{"compound": "NiAs-type NbS", "method": "HSE06", "volume per atom [Å3/atom]": 15.2, "measured": "volume = 15.42 Å³/atom (diffraction)"}
{"compound": "RbLiCdO2", "space_group": "P3m1", "method": "r2SCAN-L", "volume per atom [Å3/atom]": 15.6}
{"compound": "BaHfS3", "space_group": "C2/m", "method": "HSE06", "volume per atom [Å3/atom]": 25.9}
{"compound": "Cu2O", "space_group": "Pn-3m", "system": "-1.5% uniaxial strain along [110]", "method": "MS0", "volume per atom [Å3/atom]": 12.9, "measured": "unstrained Cu2O (Pn-3m): volume = 12.96 Å³/atom (diffraction)"}
{"compound": "CuAl2Se3I", "space_group": "Cm", "system": "external pressure of 4 GPa", "method": "r2SCAN", "volume per atom [Å3/atom]": 23.5}
{"compound": "GaSb", "system": "+3% (110) biaxial strain", "method": "PET-OMat-S+D3(BJ) (machine-learned potential)", "volume per atom [Å3/atom]": 30.1}
{"compound": "HPbSeCl", "space_group": "C2/m", "system": "+1.5% biaxial strain in the (001) plane", "method": "rVV10", "volume per atom [Å3/atom]": 25.0}
{"compound": "BaSr3Co2Pd2N2", "space_group": "Fmmm", "method": "PBEsol", "volume per atom [Å3/atom]": 20.2}
{"compound": "ZrV4W", "space_group": "F-43m", "method": "PBEsol", "volume per atom [Å3/atom]": 14.8}
{"compound": "Fr2CdTe2", "space_group": "Ibam", "method": "PBEsol", "volume per atom [Å3/atom]": 45.8}
{"compound": "Mg2Pd3Sb", "space_group": "P-3m1", "system": "+2.4% (0001) biaxial strain", "method": "HSE06", "volume per atom [Å3/atom]": 17.1}
{"compound": "Mo4S7Se", "space_group": "Cm", "method": "PET-MAD-S 1.6+D3(BJ) (machine-learned potential)", "volume per atom [Å3/atom]": 18.2}
{"compound": "Mg2EuAs2", "space_group": "P-3m1", "method": "PET-OMat-S (machine-learned potential)", "volume per atom [Å3/atom]": 24.6}
{"compound": "AuIrS2", "space_group": "R-3m", "method": "HSE06", "volume per atom [Å3/atom]": 19.2}
{"compound": "YCuInAl4", "space_group": "P4/mmm", "method": "SevenNet-l3i5 (machine-learned potential)", "volume per atom [Å3/atom]": 19.1}
{"compound": "MnIr5", "space_group": "Cmmm", "method": "r2SCAN", "volume per atom [Å3/atom]": 14.0}